First-principles data

| compound | symmetry | theory | result | measured |
|---|---|---|---|---|
| PaHg3Se2Br6 | C2/m, No. 12 | r2SCAN+rVV10 shifted to the HSE06 gap | refractive index n for 589 nm light polarised almost normal to the a–b plane 2.15; n (E ∥ b, λ = 589 nm) 2.49; RI at 589 nm (vibration direction 5° from a) 3.54 | - |
| Mg6ZnFeO8 | Cmmm | r2SCAN+U shifted to the HSE06 gap | refractive index along the a axis at 589 nm 1.86; n (E ∥ b, λ = 589 nm) 1.85; nc(589 nm) 1.85 | - |
| Au2Cs3F | Cmcm, No. 63 | r2SCAN shifted to the HSE06 gap | refractive index along the a axis at 589 nm 2.22; n (E ∥ b, λ = 589 nm) 2.20; nc(589 nm) 2.28 | - |
| LuSeBr | Pmmn, No. 59 | r2SCAN+rVV10 shifted to the HSE06 gap | refractive index along the a axis at 589 nm 2.34; n (E ∥ b, λ = 589 nm) 2.47; nc(589 nm) 2.23 | - |
| MnSO4F | C2/c, No. 15 | r2SCAN+U shifted to the HSE06 gap | n (E ∥ b, λ = 589 nm) 1.70; RI at 589 nm (vibration direction 55° from a) 1.93; principal refractive index at 589 nm (axis inclined 27° to c) 2.21 | - |
| Li4CoFe3P4O16 | Pm, No. 6 | r2SCAN+U shifted to the HSE06 gap | n (E ∥ b, λ = 589 nm) 1.72; principal refractive index at 589 nm (axis inclined 10° to c) 1.72; RI at 589 nm (vibration direction 10° from a) 1.73 | - |
| NbCa2Na3Se6 | C2/m, No. 12 | r2SCAN+rVV10 shifted to the HSE06 gap | RI at 589 nm (vibration direction 8° from a) 2.85; n (E ∥ b, λ = 589 nm) 3.06; refractive index n for 589 nm light polarised almost normal to the a–b plane 2.94 | - |
| La2(HPO3)3·H2O | C2/c, No. 15 | r2SCAN shifted to the HSE06 gap | index of refraction at 589 nm for light polarized perpendicular to the ab-plane 1.66; n (E ∥ b, λ = 589 nm) 1.67; refractive index along the a axis at 589 nm 1.68 | - |
| BiCdCa2P | Cmc21, No. 36 | r2SCAN+rVV10 shifted to the HSE06 gap | refractive index along the a axis at 589 nm 3.76; n (E ∥ b, λ = 589 nm) 4.18; nc(589 nm) 4.12 | - |
| Lu2CI2 | R-3m, No. 166 | r2SCAN+rVV10 shifted to the HSE06 gap | index of refraction at 589 nm for light polarized perpendicular to the c-axis 3.10; nc(589 nm) 2.95 | - |
| Sn2IrCoNb2 | Pm, No. 6 | r2SCAN shifted to the HSE06 gap | n (E ∥ b, λ = 589 nm) 6.12; RI at 589 nm (vibration direction 21° from a) 6.15; principal refractive index at 589 nm (axis inclined 31° to c) 6.22 | - |
| BaGeSe3 | P21/c, No. 14 | r2SCAN+rVV10 shifted to the HSE06 gap | n(589 nm) for E ⊥ bc 2.61; n (E ∥ b, λ = 589 nm) 2.62; nc(589 nm) 2.98 | - |
| Sr3(PO4)2 | P21/c | r2SCAN shifted to the HSE06 gap | refractive index at 589 nm nearly parallel to a* 1.54; principal refractive index at 589 nm (axis inclined 5° to c) 1.56; n (E ∥ b, λ = 589 nm) 1.57 | - |
| C12H12Ho2N2O16 | P-1, No. 2 | r2SCAN+rVV10 shifted to the HSE06 gap | RI at 589 nm (vibration direction 43° from a) 1.60; index of refraction at 11° to the b-axis for a wavelength of 589 nm 1.71; principal refractive index at 589 nm (axis inclined 23° to c) 1.75 | - |
| Ca2Rb3Cl2F5 | I4/mmm, No. 139 | r2SCAN shifted to the HSE06 gap | index of refraction at 589 nm for light polarized perpendicular to the c-axis 1.52; nc(589 nm) 1.53 | - |
| BiMgTiP3O12 | R3c, No. 161 | r2SCAN shifted to the HSE06 gap | index of refraction at 589 nm for light polarized perpendicular to the c-axis 1.94; nc(589 nm) 1.96 | - |
| VLi2TeO6 | Pnn2, No. 34 | r2SCAN shifted to the HSE06 gap | refractive index along the a axis at 589 nm 2.03; n (E ∥ b, λ = 589 nm) 2.20; nc(589 nm) 2.20 | - |
| Na4Co7P6O24 | Cm, No. 8 | r2SCAN+U shifted to the HSE06 gap | n (E ∥ b, λ = 589 nm) 1.69; principal refractive index at 589 nm (axis inclined 6° to c) 1.70; refractive index at 589 nm nearly parallel to a* 1.72 | - |
| Na2OHI | P21/m, No. 11 | r2SCAN shifted to the HSE06 gap | principal refractive index at 589 nm (axis inclined 8° to c) 1.77; n (E ∥ b, λ = 589 nm) 1.78; refractive index at 589 nm nearly parallel to a* 1.78 | - |
| V2CePbO8 | I-4m2, No. 119 | r2SCAN shifted to the HSE06 gap | index of refraction at 589 nm for light polarized perpendicular to the c-axis 2.77; nc(589 nm) 2.95 | - |
| SrMn5Cl12 | C2/m | r2SCAN+U+rVV10 shifted to the HSE06 gap | index of refraction at 589 nm for light polarized perpendicular to the ab-plane 1.78; n (E ∥ b, λ = 589 nm) 1.83; refractive index along the a axis at 589 nm 1.83 | - |
| GaZn3TlO6 | R3m, No. 160 | r2SCAN shifted to the HSE06 gap | index of refraction at 589 nm for light polarized perpendicular to the c-axis 2.21; nc(589 nm) 2.19 | - |
| TaCuK2Se4 | Fddd, No. 70 | r2SCAN+rVV10 shifted to the HSE06 gap | refractive index along the a axis at 589 nm 2.59; n (E ∥ b, λ = 589 nm) 2.43; nc(589 nm) 2.35 | - |
| Ca2CoSbO6 | P21/c | r2SCAN+U shifted to the HSE06 gap | principal refractive index at 589 nm (axis inclined 44° to c) 2.14; n (E ∥ b, λ = 589 nm) 2.22; RI at 589 nm (vibration direction 10° from a) 2.27 | - |
| La2H2TeS | P-3m1, No. 164 | r2SCAN shifted to the HSE06 gap | index of refraction at 589 nm for light polarized perpendicular to the c-axis 2.93; nc(589 nm) 2.97 | - |
| K2TcBr5Cl | I4mm | r2SCAN+rVV10 shifted to the HSE06 gap | index of refraction at 589 nm for light polarized perpendicular to the c-axis 2.23; nc(589 nm) 2.16 | - |
| strontium tetrachloroaluminate | P2/c, No. 13 | r2SCAN+rVV10 shifted to the HSE06 gap | RI at 589 nm (vibration direction 6° from a) 1.67; refractive index n for 589 nm light polarised almost normal to the a–b plane 1.68; n (E ∥ b, λ = 589 nm) 1.69 | - |
| MnCl2 | P-3m1 | r2SCAN+U+rVV10 shifted to the HSE06 gap | index of refraction at 589 nm for light polarized perpendicular to the c-axis 1.87; nc(589 nm) 1.81 | MnCl2 (R-3m): refractive index 1.622 (powder, at 589 nm, along c, grain immersion in white light); MnCl2 (phase not stated): refractive index 1.708 (in the basal plane, white light) |
| C17H13NO2 | P21, No. 4 | r2SCAN+rVV10 shifted to the HSE06 gap | RI at 589 nm (vibration direction 37° from a) 1.76; n (E ∥ b, λ = 589 nm) 2.14; principal refractive index at 589 nm (axis inclined 49° to c) 2.26 | - |
| Na2C2O4N8·3H2O | C2, No. 5 | r2SCAN shifted to the HSE06 gap | principal refractive index at 589 nm (axis inclined 60° to c) 1.43; n (E ∥ b, λ = 589 nm) 1.81; RI at 589 nm (vibration direction 21° from a) 2.25 | - |
| C14H16N2O | P-1 | r2SCAN+rVV10 shifted to the HSE06 gap | RI at 589 nm (vibration direction 40° from a) 1.63; principal refractive index at 589 nm (axis inclined 39° to c) 1.80; index of refraction at 29° to the b-axis for a wavelength of 589 nm 2.36 | - |
| BaCs2I4 | C2/m, No. 12 | r2SCAN+rVV10 shifted to the HSE06 gap | RI at 589 nm (vibration direction 14° from a) 1.84; n (E ∥ b, λ = 589 nm) 1.86; principal refractive index at 589 nm (axis inclined 39° to c) 1.87 | - |